Within r2SCAN, ordered Sn$_{0.5}$Ge$_{0.5}$O$_{2}$ (I-4m2) ((001) biaxial strain, ε = -0.8%) is found to have a lattice constant a of 3.833 Å, a lattice constant c of 9.771 Å, a density of 5.908 g/cm³, a mean distance to the nearest neighbour of 1.917 Å, a shortest distance from Ge to its first shell of neighbours of 1.871 Å and a longest distance from Ge to its first shell of neighbours of 1.946 Å.
CsBeBr$_{3}$ (Cmc2$_{1}$) was studied in LDA (remark: doubtful: it relaxed to a cell whose proportions differ from the given one's by over 8%), where its volume equals 28.7 Å³/atom.
Within mBEEF, RhNiCu$_{2}$ (Fm-3m) (in the RhNiZn$_{2}$ lattice) is found to have a density of states within about 0.2 eV of the Fermi level of 0.909 states/eV per atom, a mean Fermi velocity of 2.410 10⁵ m/s, a spin polarisation near the Fermi level of -59.07 % and a largest spin moment on one atom of 1.005 μB.
Within HSE06, ZnLaAg$_{2}$ (R-3m) is found to have an energy of formation of -0.25 eV/atom.
Within LAK, Cs2RuBr6 (Fm-3m) is found to have a net moment of 0.22 μB/atom.
ordered MgS$_{0.25}$Te$_{0.75}$ (Cm) ((001) biaxial strain, ε = +1%) was studied in HSE06, where its theoretical smallest direct gap equals 2.731 eV.
Mg2Cd3SeS4 (Cm) was studied in PBEsol, where its mean electron mass equals 0.17 m_e.
YSc3Ag4 (P4/mmm) was studied in r2SCAN, where its density of states within about 0.2 eV of the Fermi level equals 0.678 states/eV per atom.
Within rVV10, Cr$_{3}$N$_{2}$ (R-3m) is found to have an energy of formation of -0.48 eV/atom.
ZrMo2O8 (Pmn21) (+1% uniaxial strain along [010]) was studied in r2SCAN, where its longest distance from Zr to its first shell of neighbours equals 2.114 Å and its mean transverse strain equals -0.263 %.
CaYPd$_{2}$ (P4/mmm) was studied in BLYP (remark: doubtful: it includes the strain energy of another functional's geometry), where its energy of formation equals -0.98 eV/atom.
KTaAs$_{2}$ (I-42d) ((001) biaxial strain, ε = -0.8%) was studied in HSE06, where its theoretical band gap equals 0.96 eV.
In experiments on unstrained BaFeO3 (cubic perovskite, Pm-3m), the saturation moment per atom is 0.7 μB (powder, in a saturating field, magnetisation). BaFeO$_{3}$ (Pm-3m) ((001) biaxial strain, ε = -2.25%) was studied in LDA+U, where its net moment equals 0.80 μB/atom.
Na$_{2}$TlNbO$_{4}$ (I-42m) ((001) biaxial strain, ε = -1%) was studied in r2SCAN+D3(BJ), where its theoretical band gap equals 3.83 eV.
Experiment gives ScCuO2 (P63/mmc) a volume of 12.74 Å³/atom (290 K, diffraction). ScCuO$_{2}$ (C2/m) was studied in PBEsol (remark: doubtful: it relaxed to a cell whose proportions differ from the given one's by over 8%), where its volume equals 12.6 Å³/atom.
Within PBEsol, FeCo$_{4}$Pd (P2/m) is found to have a volume of 11.4 Å³/atom.
In the lab, unstrained LiInTe2 (chalcopyrite, I-42d) shows a band gap of 1.46 eV. LiInTe$_{2}$ (P-3m1) (ε_[11-20] = +0.75%, uniaxial) was studied in LDA (remark: doubtful: the gap is so narrow that the bands may be crossed or inverted), where its theoretical band gap equals 0.05 eV.
Within LDA, Tl$_{3}$Ga$_{3}$SeS$_{2}$Te$_{3}$ (P1) (under 1 GPa pressure) is found to have a volume of 25.2 Å³/atom.
Within r2SCAN, pyrite-type MgO$_{2}$ ((001) biaxial strain, ε = -1.5%) is found to have an energy relative to the unstrained cell of 4.141 meV/atom and a mean in-plane stress, positive in tension of -4.822 GPa.
RbKPtF6 (P312) was studied in r2SCAN+SOC, where its volume equals 20.3 Å³/atom.
Nb2WCN2 (Amm2, orthorhombic) (under +1.5% shear between [010] and [001]) was studied in PET-OMat-S (machine-learned potential) (remark: without LO-TO splitting), where its top optical phonon equals 635 cm-1.
Within r2SCAN, wolframite-type MgMoO$_{4}$ (P2/c) is found to have a lowest optical phonon at the zone centre (negative if imaginary) of 110.0 cm⁻¹.
Cd$_{2}$Sn$_{2}$As$_{2}$BiSb (C2) (ε_[100] = -1.2%, uniaxial) was studied in r2SCAN, where its volume equals 32.1 Å³/atom.
Within r2SCAN, Ca$_{2}$CdTeO$_{6}$ (R3) (remark: without LO-TO splitting) is found to have a top optical phonon of 707 cm-1.